Within r2SCAN+rVV10, Hg₂S in #62 is found to have a volume of 25.5 Å³ per atom.

Within PBE, Rh₃Te in #194 is found to have a net magnetic moment of 0.00 μB per atom.

LiLaSiO₄ in #82 was studied in r²SCAN, where its volume equals 12.4 Å³ per atom.

Li₃Lu₃C₂Cl₄ in #164 was studied in r²SCAN, where its computed band gap equals 0.70 eV.

Within GW (G0W0 from r2SCAN), RuGa₃ in #136 (start: r²SCAN) is found to have a computed band gap of 0.69 eV.

WCl₄ in #43 was studied in r²SCAN, where its computed least direct gap equals 0.38 eV.

Within r²SCAN, Ta₂AlC MAX phase in #194 is found to have a computed band gap of 0.00 eV. Experimentally, it has a band gap of 0 eV (211 MAX phase, a metal, no gap).

hexagonal Laves phase WBe₂ (spin polarisation off) was studied in r²SCAN, where its bulk modulus equals 228 GPa.

Within PBE, ReCo₃B₂ in #191 is found to have a volume of 9.5 Å³ per atom.

Within HSE06, Rb₂VOF₄ in #99 is found to have a computed band gap of 3.56 eV.

Within the learned potential PET-OMATPES, at its own relaxed structure and not DFT's, Cs₄V₃F₁₀ in #12 is found to have a volume, as a learned potential alone relaxes it of 18.92 Å³ per atom, a formation energy, as a learned potential alone relaxes it of -3.039 eV per atom and an energy above rivals, as a learned potential alone relaxes it of 9 meV per atom.

K₂FeAuF₆ in #225 (gap: HSE06, wavelength: 589, thickness: 500) was studied in r2SCAN+U with independent particles and HSE06's gap, where its electronic permittivity by independent particles equals 2.73.

Within r²SCAN, BaAl2Se4 in I422 is found to have a net magnetic moment of 0.00 μB per atom.

Within r2SCAN+U, LiFeTiO₄ in #19 is found to have a computed least direct gap of 2.41 eV.

Within r²SCAN, BiPO₄ in #121 is found to have a volume of 12.8 Å³ per atom. Measurements on BiPO4 (P21/m) find a volume of 13.44 Å³/atom (diffraction).

U2FeSb4 in P-4m2 was studied in PBE, where its formation energy equals -0.27 eV per atom.

Within r²SCAN, KCrAs in P4/nmm is found to have a net magnetic moment of 0.00 μB per atom.

Tl2Ba2O5 in Pnma was studied in r²SCAN, where its volume equals 18.4 Å³ per atom. When it is measured, the volume is 18.17 Å³/atom (diffraction).

Mg2Ti2C in P-3m1 was studied in r²SCAN, where its net magnetic moment equals 0.00 μB per atom.

Within HSE06, ScOF in #59 is found to have a computed band gap of 6.46 eV.

Within PBE, CH₃B₃O₃ in #5 is found to have a volume of 16.5 Å³ per atom.

Within r2SCANh, tetragonal BiOBr is found to have a volume of 21.8 Å³ per atom. As measured, it has a volume of 20.64 Å³/atom (diffraction).

ZrMnBe₄ in #216 was studied in r²SCAN, where its net magnetic moment equals 0.17 μB per atom.

Within r2SCAN+rVV10, Bi₃RuI₂ in #12 is found to have a net magnetic moment of 0.00 μB per atom.